1. lithium cerium germanide LiCeGe₂ (#62): r²SCAN elastic constant C11 71.4 GPa, elastic constant C12 36.9 GPa, elastic constant C13 32.0 GPa, elastic constant C22 142 GPa, elastic constant C23 29.9 GPa, elastic constant C33 120 GPa
2. lanthanum scandium platinum silicide La₂ScPt₄Si₃ (#115): r²SCAN average interband ε₂ between 800 and 2500 nm 32
3. Sc₆NiPt₅ intermetallic (#65): r²SCAN real permittivity ε′ at 633 nm -5.9, imaginary dielectric function ε2(633 nm) 7.9
4. Eu₃B₂S₆ (#15): r²SCAN europium 5d occupation number per atom 1.3, europium 4f occupation number per atom 6.9, centroid of the occupied Eu 4f PDOS (E_VBM = 0) -0.16 eV, boron 2p occupation number per atom 2.2, sulfur 3p occupation number per atom 4.5, centroid of the occupied S 3p PDOS (E_VBM = 0) -4.32 eV
5. Cs₅AsP₄S₁₂ (#84): r2SCAN+rVV10 formation enthalpy -0.91 eV per atom
6. β-tin tungstate: r²SCAN band gap pressure coefficient -111 meV/GPa, computed band gap volume deformation potential 2.16 eV, computed logarithmic volume derivative of the minimum direct bandgap 2.06 eV, hydrostatic bulk modulus 19.4 GPa; vs measured: bulk modulus 22.9 GPa (powder, synchrotron XRD in a diamond-anvil cell)
7. LaMg2TaN4 (Pmn21): r²SCAN band gap pressure coefficient 13.0 meV/GPa, computed band gap volume deformation potential -1.43 eV, hydrostatic bulk modulus 110 GPa
8. sodium neptunium fluoride Na₂NpF₈ (#139): r2SCAN+U energy above the convex hull 30 meV per atom, crystal density 4.59 g/cc
9. Tl₂NiSe₂O₆ (#12): r2SCAN+U+rVV10 computed Eg (direct) 1.73 eV, computed band gap in the presence of spin-orbit coupling 1.71 eV
10. ZrCrAl intermetallic (#74): r²SCAN size of the Cr NMR quadrupolar coupling CQ 8.88 MHz, highest Cr NQR frequency 4.49 MHz, Vzz at the Al nucleus 1.51 ×10²¹ V/m², aluminum electric field gradient (EFG) asymmetry parameter 0.34, size of the Al NMR quadrupolar coupling CQ 5.37 MHz, highest Al NQR frequency 1.57 MHz
11. mercury cadmium telluride HgCd₄Te₅ (#160): r2SCAN shifted to the HSE06 gap+SOC computed onset energy in excess of the band gap Eg 0.00 eV, direct absorption onset at α = 10 μm⁻¹ 2.45 eV, direct absorption coefficient at 589 nm 8.2 per μm, ideal solar cell efficiency for a 0.5 μm thick absorber with direct absorption only 23.7 %
12. yttrium gold sulfide Y₃AuS (#62): r2SCAN+rVV10 yttrium 4d density of states at the Fermi energy per eV per yttrium atom 0.58, gold 5d density of states at the Fermi energy per eV per gold atom 0.041, sulfur 3p density of states at the Fermi energy per eV per sulfur atom 0.039
13. NaTl3Zn2F8 (P-3m1): r2SCAN shifted to the HSE06 gap long-wavelength refractive index 1.71, optical permittivity ε_opt 2.93, 589 nm refractive index 1.74, static electronic birefringence 0.030, Δn at 589 nm 0.033, Abbe value 31
14. lanthanum palladium silicide La₂Pd₃Si (#25): r²SCAN lanthanum 5d occupation number per atom 2.0, La 5d-band center vs. EF (occupied states) -2.51 eV, lanthanum 4f occupation number per atom 0.2, La 4f-band center vs. EF (occupied states) -2.07 eV, palladium 4d occupation number per atom 9.3, Pd 4d-band center vs. EF (occupied states) -3.25 eV
15. yttrium cobalt germanide Y₃Co₄Ge₄ (#71): r²SCAN net magnetic moment μ 0.16 μB per atom
16. francium lithium hafnium telluride Fr₂Li₂HfTe₄ (#21): r2SCAN+rVV10 energy above the convex hull 0.0 meV per atom, crystal density 5.57 g/cc, energy of formation including the spin-orbit interaction -1.196 eV per atom
17. C23H18Ag2N12 (P1): r2SCAN+rVV10 shifted to the HSE06 gap direct absorption onset at α = 1 μm⁻¹ 3.60 eV, computed onset energy in excess of the band gap Eg 0.03 eV, direct absorption onset at α = 10 μm⁻¹ 4.75 eV, direct absorption coefficient at 589 nm 0.00 per μm, ideal solar cell efficiency for a 0.5 μm thick absorber with direct absorption only 0.7 %
18. manganese tin sulfide Mn₄SnS₈ (#166): r²SCAN mean atomic volume 20.6 A^3/atom
19. zirconium tin sulfide Zr₄SnS₈ (#166): HSE06 computed energy band gap 0.00 eV
20. Na4PbGe2Te6 (C2): r2SCAN+rVV10 electron effective mass for density of states calculations 0.80 mₑ, 300 K effective density of conduction-band states NC 1.8e+19 cm^-3, energy of the next conduction band above the lowest one 0.65 eV, effective hole mass 1.1 mₑ, density-of-states mass md* for holes 3.0 mₑ, valence-band effective DOS at room temperature 1.3e+20 cm^-3
21. filled skutterudite Fe₄YbP₁₂: r²SCAN DOS at the Fermi level 0.32 per eV per atom
22. actinium chromium selenide AcCr₄Se₈ (#166): r2SCAN+rVV10 Se 4p-band center vs. EF (occupied states) -2.71 eV
23. Sc2HfInC (P4/mmm): r²SCAN real permittivity ε′ at 633 nm 15, imaginary dielectric function ε2(633 nm) 18
24. BaCa₂OsO₈ (#2): r²SCAN formation enthalpy -2.09 eV per atom